| Formula | Space group | Method | Atomic volume [Å^3/atom] | measured |
|---|---|---|---|---|
| Sc6Al2O | Fm-3m | r²SCAN+rVV10 | 19.0 | - |
| La2Ir2Al2Ga | C2/m | PBEsol | 20.2 | - |
| ordered Ta₀.₂Nb₀.₈ | I4/m | r2SCAN | 18.0 | - |
| ordered InP₀.₇₅As₀.₂₅ | P3m1 | r²SCAN+D3(BJ)-ATM | 26.1 | - |
| SnAu₂SrS₄ | I222 | PET-OMat-S+D3(BJ) (machine-learned potential) | 24.6 | - |
| In3Ga2P5 | I-4m2 | PBEsol | 23.2 | - |
| Er | P63/mmc | SevenNet-l3i5 (machine-learned potential) | 31.0 | volume = 30.50 Å³/atom (43 K, diffraction) |
| Ni₃CuPt₃Co | C2 | r2SCAN | 12.7 | - |
| NbTi₅ | P2/m | vdW-DF2 | 18.1 | - |
| Hg₂U | P6/mmm | SevenNet-l3i5 (machine-learned potential) | 23.5 | volume = 23.00 Å³/atom (diffraction) |
| SnSrH₆ | R3̄ | r2SCAN | 11.4 | - |
| MgBe2S3 | Cc | PET-OMat-S (machine-learned potential) | 17.0 | - |
| ZnCuRhHf | F222 | PBEsol | 14.7 | - |
| V4W3Mn | P4/mmm | PBEsol | 13.5 | - |
| AlAg₅ | P6̄2m | r2SCAN | 16.9 | - |
| Cu₂Pd₃Sr | P6/mmm | MACE-MPA-0 (machine-learned potential) | 18.1 | - |